DFT results

| formula | symmetry | theory | remark | result | measured |
|---|---|---|---|---|---|
| NbHfBi3O9 | P2_1 | HSE | - | calculated Eg^dir 4.31 eV; calculated E_gap with SO coupling 3.73 eV; calculated direct band gap with SOC 3.94 eV | - |
| Pa2CuLiS5 | Cmc2_1 | r²SCAN | - | calculated Eg^dir 0.26 eV; calculated E_gap with SO coupling 0.21 eV | - |
| Cs2NaUBr6 | Fm-3m | HSE | - | calculated Eg^dir 2.98 eV | - |
| BaCa2(AsO4)2 | R-3 | GW (G₀W₀@r²SCAN) | - | calculated Eg^dir 7.20 eV; VBM quasiparticle weight Z 0.78; renormalisation factor Z at the conduction-band minimum 0.84; calculated E_gap with SO coupling 7.05 eV; calculated direct band gap with SOC 7.19 eV | - |
| SnAg2Se3 | Fdd2 | HSE | - | calculated Eg^dir 1.14 eV; calculated E_gap with SO coupling 0.88 eV; calculated direct band gap with SOC 1.13 eV | SnAg2Se3 (phase not stated): band gap = 0.81 eV (293 K, photoelectric measurements) |
| NaGeAsSe3 | P21/m | HSE | - | calculated Eg^dir 1.39 eV; calculated E_gap with SO coupling 1.20 eV | - |
| RhTlO2 | P2_1/m | HSE | - | calculated Eg^dir 1.39 eV; calculated E_gap with SO coupling 0.89 eV; calculated direct band gap with SOC 1.33 eV | - |
| PaSrRb2Se4 | P2/m | r²SCAN+rVV10 | - | calculated Eg^dir 0.88 eV; calculated E_gap with SO coupling 0.71 eV | - |
| La3BS6 | Cmc2_1 | HSE | - | calculated Eg^dir 2.76 eV; calculated E_gap with SO coupling 2.72 eV | - |
| MoRbCsSe4 | P2_1/m | HSE | - | calculated Eg^dir 1.93 eV; calculated E_gap with SO coupling 1.88 eV | - |
| CdHgPbF6 | P-31c | HSE | - | calculated Eg^dir 4.42 eV; calculated E_gap with SO coupling 3.77 eV; calculated direct band gap with SOC 4.34 eV | - |
| NpAgI6 | C2/m | HSE | - | calculated Eg^dir 0.78 eV | - |
| Ga3Ru | P4_2/mnm | GW (G₀W₀@r²SCAN) | - | calculated Eg^dir 1.12 eV; VBM quasiparticle weight Z 0.77; renormalisation factor Z at the conduction-band minimum 0.77; calculated E_gap with SO coupling 0.80 eV; calculated direct band gap with SOC 1.13 eV | - |
| OsNa6O6 | R-3 | HSE | - | calculated Eg^dir 1.50 eV | - |
| rock-salt CsCl | Fm-3m | HSE | - | calculated Eg^dir 6.32 eV; calculated E_gap with SO coupling 6.19 eV | CsCl (CsCl type, Pm-3m): band gap = 8.3 eV (mostly low-temperature values); CsCl (Pm-3m): band gap = 8.3 eV |
| Fe3CdCs2F12 | C2/m | HSE | - | calculated Eg^dir 1.28 eV | - |
| C14H26AuF6N10Ni2O4P | P-1 | HSE | - | calculated Eg^dir 3.84 eV; calculated E_gap with SO coupling 3.85 eV | - |
| Rb2RaTa2O7 | I4/mmm | HSE | - | calculated Eg^dir 3.73 eV; calculated E_gap with SO coupling 3.33 eV; calculated direct band gap with SOC 3.51 eV | - |
| C14H10CuN4O6S2 | P-1 | HSE | - | calculated Eg^dir 3.63 eV | - |
| BiIrTe | P213 | HSE | - | calculated Eg^dir 1.24 eV; calculated E_gap with SO coupling 0.87 eV; calculated direct band gap with SOC 1.12 eV | - |
| C10H14CrN2NaO8 | C2/c | HSE | - | calculated Eg^dir 5.51 eV | - |
| AlAuSe2 | I-42m | HSE | - | calculated Eg^dir 2.83 eV; calculated E_gap with SO coupling 2.56 eV; calculated direct band gap with SOC 2.58 eV | - |
| V2PbNa2O7 | R32 | r²SCAN | - | calculated Eg^dir 3.37 eV; calculated E_gap with SO coupling 3.13 eV | - |
| Nd2S3 | Pnma | r²SCAN | 4f levels left out | calculated Eg^dir 1.09 eV | Nd2S3 (γ, Th3P4-defect structure, I-43d): band gap = 2.5 eV |
| YbSrI2F2 | P4mm | HSE | - | calculated Eg^dir 3.28 eV; calculated E_gap with SO coupling 2.62 eV; calculated direct band gap with SOC 2.64 eV | - |
| C13H9IN2O2 | P-1 | HSE | - | calculated Eg^dir 2.78 eV; calculated E_gap with SO coupling 2.72 eV; calculated direct band gap with SOC 2.72 eV | - |
| NH4CuPO4·H2O | Pmn2_1 | HSE | - | calculated Eg^dir 3.13 eV | - |
| MoW3Se4S4 | P-6m2 | GW (G₀W₀@r²SCAN) | - | calculated Eg^dir 1.34 eV; VBM quasiparticle weight Z 0.76; renormalisation factor Z at the conduction-band minimum 0.76; calculated E_gap with SO coupling 1.09 eV; calculated direct band gap with SOC 1.09 eV | - |
| Ra2NBr | R-3m | HSE | - | calculated Eg^dir 1.83 eV; calculated E_gap with SO coupling 1.47 eV; calculated direct band gap with SOC 1.76 eV | - |
| USrNa2Br8 | P2/m | HSE | - | calculated Eg^dir 2.97 eV | - |
| purpurite (MnPO4) | - | GW (G₀W₀@r²SCAN) | - | calculated Eg^dir 3.01 eV; calculated E_gap with SO coupling 3.02 eV; VBM quasiparticle weight Z 0.69; renormalisation factor Z at the conduction-band minimum 0.68 | - |
| In3TmSm2Se6 | C2/m | HSE | 4f levels left out | calculated Eg^dir 1.61 eV | - |